Computed values

At the r²SCAN+rVV10 level, Cd5PbS5Se (P3m1) (at 0.5 GPa) shows a cell volume per atom of 26.8 Å^3/atom.
At the PBE+D3(BJ) level, NbMo3S8 (Imm2) shows a cell volume per atom of 17.5 Å^3/atom.
At the GGA-PBE level, Mg6Cu16Si7-type Hf6Ni16Ge7 shows a cell volume per atom of 13.4 Å^3/atom.
According to GFN1-xTB (tight binding), SnGe6Pb (P3m1) has a cell volume per atom of 27.1 Å^3/atom.
At the LDA level, Ga4Se3Te3 (P2/m) shows a cell volume per atom of 23.1 Å^3/atom.
At the MACE-MPA-0 (machine-learned potential) level, TaW2Mo (P2/m) (+1.5% biaxial strain in the (001) plane) shows a cell volume per atom of 16.7 Å^3/atom.
According to r²SCAN, GeOSe (P4/nmm) has a cell volume per atom of 20.1 Å^3/atom.
According to GGA-PBEsol, GeSi2O6 (C222) (+1% uniaxial strain along [001]) has a cell volume per atom of 14.7 Å^3/atom.
As measured, BaTiS3 (P63/mmc) has a volume of 22.92 Å³/atom (diffraction). At the LDA level, barium titanium sulfide (Pm-3m) shows a cell volume per atom of 21.0 Å^3/atom.
According to AM05, Fe2Co3Pt3 (P-4m2) (-1.6% biaxial strain in the (001) plane) has a cell volume per atom of 12.3 Å^3/atom.
At the GGA-PBEsol level, K2TaBiO6 (P4/mmm) (at 4 GPa) shows a cell volume per atom of 13.3 Å^3/atom.
According to GGA-PBEsol, Sc2Y2Al3N7 (Cm) has a cell volume per atom of 11.4 Å^3/atom.
Experiment gives TlI (Pm-3m) a volume of 36.99 Å³/atom (diffraction). According to GGA-PBE, CsCl-type thallium(I) iodide has a cell volume per atom of 39.4 Å^3/atom.
According to GGA-PBEsol, Ca2TiSnO6 (Pmm2) has a cell volume per atom of 12.5 Å^3/atom.
At the SevenNet-l3i5 (machine-learned potential) level, Ag2AlGaSe4 (I-4) shows a cell volume per atom of 25.6 Å^3/atom.
At the PBE+U level, SrNiF4 (Cmc21) shows a cell volume per atom of 14.0 Å^3/atom.